| formula | space group | experiment | theory | mean atomic volume [Å³ per atom] |
|---|---|---|---|---|
| CsHg<sub>2</sub>VBr<sub>8</sub> | P-1, no. 2 | - | r²SCAN+rVV10 | 32.8 |
| Y<sub>4</sub>MgCu | F-43m, no. 216 | - | DFT (r2SCAN) | 27.7 |
| Tm5Sb3 | P63/mcm | Tm5Sb3 (Pnma): volume 26.37 Å³/atom (273 K, diffraction) | r²SCAN+rVV10 | 25.6 |
| HfRh<sub>3</sub>Si<sub>2</sub> | C2/m, no. 12 | - | DFT (r2SCAN) | 14.9 |
| cubic double perovskite Cs<sub>2</sub>AgCrBr<sub>6</sub> | - | - | r²SCAN+U+rVV10 | 30.5 |
| Ca<sub>6</sub>Zn<sub>5</sub>Ge | Cmmm, no. 65 | - | DFT (r2SCAN) | 24.2 |
| CrCo<sub>14</sub>Ni | P4/mmm, no. 123 | - | DFT (r2SCAN) | 10.9 |
| Rb4Ce3PrS8 | R-3m | - | r²SCAN+rVV10 | 29.6 |